Calculated properties

* TaNb₂Cu₂Al₇ [Cm, #8]: SevenNet-0 (machine-learned potential) mean atomic volume 15.5 Å^3/atom
* LaAlS3 [R-3c]: PBEsol+D3 mean atomic volume 20.0 Å^3/atom
* Ta₃Ni [Pm3̄n, #223]: EAM (force field) mean atomic volume 16.5 Å^3/atom
* Ti₆O [P3̄1m, #162], -1.2% biaxial strain in the (11-20) plane: r²SCAN mean atomic volume 15.0 Å^3/atom; vs experiment: unstrained Ti6O (P-31m): volume 15.43 Å³/atom (diffraction)
* BaAg₂GeSSe₃ [P1, #1]: GGA-PBEsol mean atomic volume 25.2 Å^3/atom
* Kr [Fm-3m], at 8 GPa: r2SCAN+D3(BJ) mean atomic volume 28.5 Å^3/atom
* Ga2B2As3Sb [P3m1], -2% biaxial strain in the (10-10) plane: GGA-PBEsol mean atomic volume 18.6 Å^3/atom
* Ga₆As₃P₂Sb [Cm, #8], +1% uniaxial strain along [001]: PET-MAD-S 1.6 (machine-learned potential) mean atomic volume 23.1 Å^3/atom
* SrAg₄Ge₃ [P4/mmm, #123]: r²SCAN mean atomic volume 20.7 Å^3/atom
* ZnTaNi₂ [P4/mmm, #123]: HSE mean atomic volume 12.9 Å^3/atom
* Mn₂C [Pnnm, #58]: MACE-MPA-0 (machine-learned potential) mean atomic volume 9.4 Å^3/atom
* spinel magnesium cobaltite: GGA-PBEsol mean atomic volume 9.4 Å^3/atom
* K₂PbAs₂ [Ibam, #72]: PET-MAD-S 1.6 (machine-learned potential) mean atomic volume 35.8 Å^3/atom
* MnCoGe [P6₃/mmc, #194]: GGA-PBEsol mean atomic volume 11.7 Å^3/atom
* TiNbCo₅Al [Pmm2, #25]: PET-OMat-S (machine-learned potential) mean atomic volume 12.3 Å^3/atom
* Sr3TiAl2O9 [P-3m1], +2% uniaxial strain along [0001]: GGA-PBEsol mean atomic volume 11.3 Å^3/atom
* Ba₂Ag₄InPb₃ [P4̄m2, #115]: r²SCAN mean atomic volume 28.2 Å^3/atom
* niobium disulfide (NbS₂) [R3m, #160]: rev-vdW-DF2 mean atomic volume 18.9 Å^3/atom
* ordered Mg₀.₅Hg₀.₅Se [Cc, #9]: PET-OMAD-S (machine-learned potential) mean atomic volume 27.4 Å^3/atom
* Mg₂ScNbO₆ [Fm3̄m, #225]: HSE mean atomic volume 12.4 Å^3/atom
* In₄AlN₃Sb₂ [Cm, #8]: GGA-PBEsol mean atomic volume 19.8 Å^3/atom
* KTlInTiCl₆ [R3, #146], -1% biaxial strain in the (11-20) plane: GGA-PBEsol mean atomic volume 28.3 Å^3/atom
* Ca₄AgPd₃Zn₂ [C2, #5]: r²SCAN mean atomic volume 21.8 Å^3/atom
* chalcopyrite magnesium silicon arsenide [I4̄2d, #122], -4.5% biaxial strain in the (100) plane: SevenNet-0 (machine-learned potential) mean atomic volume 23.2 Å^3/atom
* Ba₂RuPdZn [Imm2, #44]: r²SCAN mean atomic volume 25.3 Å^3/atom
* Hf₂Co₃Ni₄ [C2/m, #12], -2.4% biaxial strain in the (010) plane: r²SCAN mean atomic volume 12.2 Å^3/atom
* SNF₃ [Pnma, #62], at 2 GPa: HSE06+D3 (remark: doubtful: two programs disagree under rev-vdW-DF2) mean atomic volume 13.4 Å^3/atom
* Nb₂MoO₈ [Cmm2, #35]: GGA-PBEsol mean atomic volume 13.9 Å^3/atom
* magnesium acetylide (MgC₂) [P4₂/mnm, #136], +0.8% biaxial strain in the (001) plane: MS2 mean atomic volume 12.7 Å^3/atom
* LaAu₂Hg₂ [I4/mmm, #139]: HSE mean atomic volume 24.0 Å^3/atom
* Rb₂Li₄UO₆ [P3̄m1, #164]: PBEsol+U+D3(BJ) mean atomic volume 13.2 Å^3/atom
* SrCu2GeS4 [P3221], +3% uniaxial strain along [11-20]: SevenNet-l3i5 (machine-learned potential) mean atomic volume 21.4 Å^3/atom; vs experiment: unstrained SrCu2GeS4 (P32): volume 20.81 Å³/atom (diffraction)